DFT results

DFT-LDA gives Cs6OTe2 (Fm-3m) a theoretical smallest valence-to-conduction band gap at the same k-point of 1.773 eV.
r2SCAN meta-GGA predicts that HgMgN2Sr (I4mm) has a theoretical smallest valence-to-conduction band gap at the same k-point of 0.920 eV.
rev-vdW-DF2 gives alpha-PbO2-type O2Sn a theoretical smallest valence-to-conduction band gap at the same k-point of 0.698 eV. As measured, O2Sn (Pbcn) has a band gap of 3.74 eV (film, optical transmission).
HSE06 hybrid DFT gives Al2O3 (C2/m) a theoretical smallest valence-to-conduction band gap at the same k-point of 6.529 eV. In the lab, Al2O3 (α, R-3c) shows a band gap of 8.8 eV (direct).
evGW0@PBEsol predicts that Pb2SnSrTe4 (P4/mmm) has a theoretical smallest valence-to-conduction band gap at the same k-point of 0.833 eV.
GW (G0W0@r2SCAN) predicts that AsGaIn3P3 (Cm) ((001)-plane biaxial strain: +2.4%, cell clamped out of plane) has a theoretical smallest valence-to-conduction band gap at the same k-point of 0.793 eV.
HSE06 hybrid DFT gives Ra2ZrSnO6 (Fm-3m) a theoretical smallest valence-to-conduction band gap at the same k-point of 5.514 eV.
HSE06 hybrid DFT gives Hg3Mg2S8Zn3 (P3m1) a theoretical smallest valence-to-conduction band gap at the same k-point of 1.440 eV and a harmonic average of the effective mass of holes over crystal directions of 0.504 m0.
HSE06 hybrid DFT gives antiperovskite Sr3SnO (Pm-3m) a theoretical smallest valence-to-conduction band gap at the same k-point of 0.182 eV.
QSGW predicts that O4SiSn (Cmmm) (ε_biax = -4.5% in the (001) plane) has a theoretical smallest valence-to-conduction band gap at the same k-point of 6.500 eV.
r2SCAN meta-GGA predicts that O6P2Ra (P-31m) has a theoretical smallest valence-to-conduction band gap at the same k-point of 5.207 eV.
optB86b-vdW predicts that GeK4P4Si (I222) (uniaxial ε_[001] = +2%, ε⊥ = 0) has a theoretical smallest valence-to-conduction band gap at the same k-point of 1.472 eV.
LMBJ gives K2NiF4-type Ba2O4Zr (under uniaxial strain of +2% in the [100] direction) a theoretical smallest valence-to-conduction band gap at the same k-point of 4.208 eV.
r2SCAN+rVV10+SOC gives scheelite-type LuO4V (I41/a) (+3% [100]/[001] shear strain) a theoretical smallest valence-to-conduction band gap at the same k-point of 2.919 eV. Measurements on unstrained LuO4V (I41/amd) find a band gap of 3.76 eV (optical absorption).
r2SCAN+rVV10 predicts that GaMgScSe2Te2 (C2) has a theoretical smallest valence-to-conduction band gap at the same k-point of 1.498 eV.
HSE06 hybrid DFT gives Mg2Se4Si (Fd-3m) a theoretical smallest valence-to-conduction band gap at the same k-point of 0.943 eV.
B3PW91 predicts that AsGa5NP3 (Imm2) has a theoretical smallest valence-to-conduction band gap at the same k-point of 1.651 eV.
HSE06 hybrid DFT predicts that Cd4SSeTe2 (P-42m) has a theoretical smallest valence-to-conduction band gap at the same k-point of 1.327 eV.
LDA (VWN) predicts that BaCu2O2 (I41/amd) (under an applied pressure of 9 GPa) has a theoretical smallest valence-to-conduction band gap at the same k-point of 1.419 eV.
HSE06 hybrid DFT predicts that F6GaNb (P312) (ε_biax = +0.8% in the (0001) plane) has a theoretical smallest valence-to-conduction band gap at the same k-point of 4.299 eV.
HSE06 hybrid DFT predicts that Ba3Lu4O9 (R32) (-1% biaxial strain in the (0001) plane) has a theoretical smallest valence-to-conduction band gap at the same k-point of 4.755 eV. Experiment gives unstrained Ba3Lu4O9 (R3) a band gap of 5.64 eV (powder, diffuse reflectance).
MGGAC gives AlHSe (P1) a theoretical smallest valence-to-conduction band gap at the same k-point of 3.407 eV.
DD-r2SCANH+SOC predicts that Sn3Pb5O12 (P1) (+1% biaxial strain in the (001) plane) has a theoretical smallest valence-to-conduction band gap at the same k-point of 2.065 eV.
HSE06 hybrid DFT gives SiGe5N8 (Cc) a theoretical smallest valence-to-conduction band gap at the same k-point of 4.422 eV.